Q: What does r²SCAN give for the (211) surface of Gd2Mn2O7 in Fd-3m?
A: The surface energy is 1.70 J/m².

Q: What does HSE give for PdGe3O8 in Cmmm?
A: The formation energy is -1.33 eV per atom.

Task: estimate the r²SCAN+U result for Pd4NiO5 in Cccm.
Answer: formation energy -0.74 eV per atom

Q: What does a calculation of the electrons' pair interaction (RPA screening on LDA's bands) give for Tc4YSi2 in Cmmm?
A: The screened Coulomb repulsion μ is 0.35.

Q: What does Boltzmann equation in PET-MAD, on a structure that the potential relaxed and DFT didn't give for PtSe in P42/m (temperature: 300)?
A: The mean lattice thermal conductivity at 300 K by the Boltzmann equation in a learned potential is 20.88 W/(m K), the lattice thermal conductivity in its best direction at 300 K by the Boltzmann equation in a learned potential is 22.16 W/(m K), the lattice thermal conductivity in its worst direction at 300 K by the Boltzmann equation in a learned potential is 18.31 W/(m K), the ratio of the best direction's lattice thermal conductivity to the worst's at 300 K by the Boltzmann equation in a learned potential is 1.21, the mean lattice thermal conductivity with one isotope of each element at 300 K by the Boltzmann equation in a learned potential is 21.27 W/(m K) and the mean width of the phonons, as a share of their frequency, at 300 K by the Boltzmann equation in a learned potential is 0.31 %.

Task: estimate the Boltzmann equation in r²SCAN+U result for Sr2Y4Cu2Fe2O13 in C2/c.
Answer: share of the lattice thermal conductivity that is tunnelling between modes at 300 K by the Boltzmann equation in r2SCAN+U 24.46 % and mean width of the phonons, as a share of their frequency, at 300 K by the Boltzmann equation in r2SCAN+U 2.65 %

Task: estimate the Boltzmann equation in the hybrid HSE06 result for TaAg3Te4 in P-43m (temperature: 300).
Answer: mean lattice thermal conductivity in HSE06 at 300 K 2.12 W/(m K), lattice thermal conductivity in its worst direction at 300 K by the Boltzmann equation in HSE06 2.12 W/(m K), ratio of the best direction's lattice thermal conductivity to the worst's at 300 K by the Boltzmann equation in HSE06 1.00, mean width of the phonons, as a share of their frequency, at 300 K by the Boltzmann equation in HSE06 2.68 % and share of the lattice thermal conductivity that is tunnelling between modes at 300 K by the Boltzmann equation in HSE06 2.37 %

Task: estimate the PBEsol, with HSE06's band energies result for AlBePTe in R3m (carriers: electrons) (remark: not converged).
Answer: electron mobility along c, where the crystal is tetragonal, trigonal or hexagonal 460 cm²/(V s)

Task: estimate the r²SCAN+U result for V2TaMgO6 in P1 (remark: the magnetic order is undecided).
Answer: net magnetic moment 0.00 μB per atom

Task: estimate the HSE result for α-PbO2-type SnO2 in Pbcn.
Answer: calculated least direct gap 3.22 eV, calculated band gap with spin-orbit coupling 3.22 eV, density 7.07 g/cm³ and energy above competing phases 19 meV/atom
As measured, SnO2 (P42/mnm) has a density of 7 g/cm³ (288 to 298 K). As measured, SnO2 (Pbcn) has a band gap of 3.74 eV (film, optical transmission).

Task: estimate the Boltzmann equation in r²SCAN+rVV10 result for MgTe in P63/mmc (temperature: 300).
Answer: mean lattice thermal conductivity at 300 K by the Boltzmann equation in r2SCAN 2.31 W/(m K), lattice thermal conductivity in its worst direction at 300 K by the Boltzmann equation in r2SCAN 2.17 W/(m K), ratio of the best direction's lattice thermal conductivity to the worst's at 300 K by the Boltzmann equation in r2SCAN 1.19, mean width of the phonons, as a share of their frequency, at 300 K by the Boltzmann equation in r2SCAN 5.41 % and share of the lattice thermal conductivity that is tunnelling between modes at 300 K by the Boltzmann equation in r2SCAN 8.41 %

Task: estimate the r²SCAN result for the (11-20) surface of ZrCuPS in P3m1.
Answer: surface energy 1.03 J/m²